Crystal	Symmetry	System	measured	Theory	Remark	Calculated smallest direct gap [eV]
MgCdO2	Pmmn, No. 59	(001)-oriented surface, film 12.8 angstroms in thickness	-	HSE06	-	2.032
SrRu2O6	P-31m, No. 162	(10-11)-oriented surface, film 6.8 angstroms in thickness	bulk SrRu2O6 (P-31m): band gap 0.4 eV (single crystal, 10 K, Ru L3 RIXS)	HSEsol	-	0.603
YTaN2O	Pnma, No. 62	(110)-oriented surface, film 9.2 angstroms in thickness	bulk YTaN2O (alloy, Pnma): band gap 2.1 eV (diffuse reflectance)	r2SCAN	-	2.295
Zn2SiO4	I-42m	(100) surface, 11.8 Å film	bulk Zn2SiO4 (willemite, R-3): band gap 5.4 eV	HSE06	-	4.356
K2LiGaAs2	Cmce, No. 64	-	-	HISS	-	1.825
GeS	P6_3mc, No. 186	2D sheet, 3-layer stack	bulk GeS (Pnma): smallest direct gap 1.6 eV (single crystal, room-temperature absorption)	rev-vdW-DF2	-	1.099
TlCuZrSe3	Cmcm, No. 63	(110)-oriented surface, film 7.4 angstroms in thickness	-	HSE06	-	2.019
BeHgZnTe3	Imm2	(010) surface, 6.4 Å film	-	HSE06	-	1.858
Zn6Se5Te	P31m, No. 157	-	-	HSE06	-	2.237
Rb2CuVS4	Fddd, No. 70	(010)-oriented surface, film 9.9 angstroms in thickness	-	HSE06	-	1.729
RbTlS	P3m1, No. 156	(11-20)-oriented surface, film 4.3 angstroms in thickness	-	HSE06	-	2.521
MgZn2SSe2	I-4m2, No. 119	(100)-oriented surface, film 4.0 angstroms in thickness	-	HSE06	-	3.623
Pb4SnSeTe4	R-3m, No. 166	(11-20)-oriented surface, film 9.0 angstroms in thickness	-	LDA	-	0.798
ScBN2	P3m1, No. 156	-	-	GW (G₀W₀@r²SCAN)	-	3.229
CsIrS2	P6_3/mmc, No. 194	(11-20)-oriented surface, film 7.5 angstroms in thickness	-	HSE06	-	1.514
SrCaCu2P2	P-3m1, No. 164	-	-	HSE06	doubtful	1.152